## MgO, slab cut parallel to the (001) plane, t ≈ 8 Å, outermost O atoms replaced with S
LDA results
ionization energy: 4.67 eV

## bronze-phase TiO₂, (1 0 0) surface, 11.7 Å slab
SCAN results
ionization energy: 7.88 eV
expt.: TiO2 (phase not stated): ionisation energy = 7.3 eV

## rhombohedral GaS (R3̄m, no. 166), two-dimensional crystal, 3L
r2SCAN+D3(BJ) results
ionization energy: 5.97 eV
expt.: GaS (P63/mmc): ionisation energy = 6.5 eV

## GaAl5N6, (10-10) film, about 9 Å thick ({11-20} on the underlying hexagonal axes), with Sc for the outermost Al
rSCAN results
ionization energy: 4.01 eV

## beta-Cu₂HgI₄ (I4̄2m, no. 121), (1 0 1) surface, 11.1 Å slab
LDA results
ionization energy: 5.43 eV

## LiScTe4 (P21/c), (001) surface, 13.9 Å film
GGA-PBE results
ionization energy: 4.83 eV

## KF, slab cut parallel to the (001) plane, slab thickness of about 14 Å
GGA-PBE results
ionization energy: 5.98 eV

## 2H-WS₂ (P6₃/mmc, no. 194), two-dimensional crystal, 3L
rev-vdW-DF2 results
ionization energy: 5.43 eV
expt.: WS2 (R3m): ionisation energy = 5.74 eV (film, 1 layer)

## monoclinic ordered Ge₀.₅Si₀.₅O₂ (P2₁/c, no. 14), (0 0 1) surface, 9.4 Å slab
HSE06@PBE results
ionization energy: 8.54 eV

## orthorhombic ordered Ga₀.₈Al₀.₂Sb (Imm2, no. 44), (1 0 0) surface, 4.4 Å slab
r²SCAN results
ionization energy: 5.10 eV

## triclinic NbSe₂Br₂ (P1̄, no. 2), two-dimensional crystal, layer count 1
LDA results
ionization energy: 5.44 eV

## InGaN2 (P3m1), (11-20) surface, 10.0 Å film
GGA-PBEsol results
ionization energy: 5.34 eV

## monoclinic Ga₂Se₃, (0 1 0) surface, 17.5 Å slab
GGA-PBE results
ionization energy: 5.34 eV

## Ga4Se3S, neutral Se-on-Ga antisite (site 4 of 4) in a sheet, 32-atom cell
GGA-PBEsol results
remark: doubtful
ionization energy: 5.44 eV

## trigonal YScInN₃ (P3m1, no. 156), (112̄0) surface, 10.1 Å slab
GGA-PBE results
ionization energy: 3.67 eV

## rhombohedral Bi₂Se₃ (R3̄m, no. 166), two-dimensional crystal, 2L
HSE06@PBE results
ionization energy: 5.92 eV

## zincblende InP, (1 1 0) surface, 6.2 Å slab
PBE+D4 results
ionization energy: 5.32 eV
expt.: ionisation energy = 5.69 eV ((110) face, photoelectric threshold)

## trigonal Si₃Ge₂Sn (P3m1, no. 156), (112̄0) surface, d_slab = 6.0 Å, hydrogen termination
r²SCAN results
ionization energy: 4.88 eV

## monoclinic ordered Ga₀.₅Al₀.₅N (Cm, no. 8), (0 1 0) surface, 7.9 Å slab
GGA-PBE results
ionization energy: 5.75 eV

## monoclinic BiSbTe₃ (P2/m, no. 10), two-dimensional crystal, 2L
HSE06@PBE results
ionization energy: 4.87 eV

## orthorhombic PbSn₃O₈ (Cmmm, no. 65), (0 1 0) surface, 6.9 Å slab
PBE+D3(BJ) results
ionization energy: 7.60 eV

## InAl4Sb5 (R3m), (11-20) surface, 8.9 Å film
revPBE results
ionization energy: 4.59 eV

## orthorhombic Cs₂LiVS₄ (Fddd, no. 70), (1 0 0) surface, 5.8 Å slab
revPBE results
ionization energy: 3.53 eV

## cubic Ag₂O (Pn3̄m, no. 224), (1 1 1) surface, 11.1 Å slab
revTPSS results
ionization energy: 4.88 eV

## theta-Al₂O₃ (C2/m, no. 12), (1 0 0) surface, 5.8 Å slab
PW91 results
ionization energy: 7.18 eV

## Bi₂InSbTe₆, two-dimensional crystal
GGA-PBE results
remark: doubtful
ionization energy: 5.26 eV

## 10H-PbI₂, two-dimensional crystal, layer count 1
HSE06@PBE results
ionization energy: 6.81 eV

## orthorhombic CaTi₂O₅ (Pmmn, no. 59), (0 1 0) surface, 17.6 Å slab
GGA-PBE results
ionization energy: 6.68 eV

## monoclinic HfO2 (P21/c), (010) surface, 5.2 Å film
GGA-PBE results
ionization energy: 3.89 eV

## orthorhombic Ta₂O₅ (Cmmm, no. 65), (0 1 0) surface, 6.5 Å slab
GGA-PBEsol results
ionization energy: 5.65 eV

## monoclinic GeTi₂O₆ (C2, no. 5), (0 0 1) surface, 11.9 Å slab
GGA-PBEsol results
ionization energy: 7.07 eV

## hexagonal CdCaAsCl (P6̄m2, no. 187), (112̄0) surface, 9.3 Å slab
GGA-PBE results
ionization energy: 4.51 eV